Simulation summary

compound	space group	system	theory	V/N [Å^3/atom]	experiment
MnFe3B2	Amm2	-	DFT (r2SCAN)	9.4	-
MoP2Tc	Pmm2	-	DFT (r2SCAN)	14.2	-
La6MnTe2	P-62m	-	DFT (r2SCAN)	32.6	-
Pb2TiO3	Pm	-	r2SCAN+U+rVV10	16.6	-
Ge2Te	Cmcm	-	DFT (r2SCAN)	28.7	-
Ag3Sb	Pmmn	non-spin-polarized	r2SCAN+rVV10	19.1	Ag3Sb (Pmmn): volume 19.03 Å³/atom (diffraction)
AgMoO5Sc	Cccm	-	DFT (r2SCAN)	16.9	-
I4Si	I-42m	-	DFT (r2SCAN)	48.3	I4Si (Pa-3): volume 42.98 Å³/atom (diffraction)
In2SbTe2	Cm	-	r2SCAN+rVV10	35.5	-
CrLiO6Si2	C2/c	-	r2SCAN+U+rVV10	10.1	volume 10.15 Å³/atom (335 K, diffraction)
BaO16V6	P-1	-	r2SCAN+U	15.0	-
BaGa3SbO5	P-1	-	DFT (r2SCAN)	17.4	-
CrGa4Ge	C2/m	-	DFT (r2SCAN)	18.5	-
Ag2CaS4W	Imma	-	DFT (r2SCAN)	22.3	-
Al4Si3	P-4m2	-	DFT (r2SCAN)	17.4	-
AgCoMoSiVZn	Pm	-	DFT (r2SCAN)	14.0	-
Ag3BaP	I4/mmm	-	DFT (r2SCAN)	22.4	-
CuMgZn3	P6_3/mmc	-	DFT (r2SCAN)	16.9	-
Ga2LaO6Y	Ibca	-	DFT (r2SCAN)	13.0	-
NbO6V2	Cc	-	r2SCAN+U	11.9	-
Co2NbW	P2_1/m	-	DFT (r2SCAN)	13.7	-
MgTe	I4_1md	-	r2SCAN+rVV10	43.5	MgTe (P63mc): volume 33.00 Å³/atom (diffraction)
Sr2RhSe3F	P4/mmm	-	DFT (r2SCAN)	26.7	-
PdPtCu2	Fm-3m	-	DFT (r2SCAN)	13.3	-
Br4FFeSc4	P4_2/nnm	-	r2SCAN+U	23.8	-
ReSc2	I4/mmm	-	DFT (r2SCAN)	20.4	-
YRuVO6	C2	-	DFT (r2SCAN)	11.8	-
InS4Ta	P6_3/mmc	-	r2SCAN+rVV10	21.0	-
AsIn2Se6V	P2_1/m	-	r2SCAN+rVV10	24.9	-
Co2GaSm6	Immm	-	DFT (r2SCAN)	25.8	-
Li2MoO15P5	P2_1/m	-	r2SCAN+U+rVV10	12.7	-
CuF2Hf	P2	-	DFT (r2SCAN)	12.8	-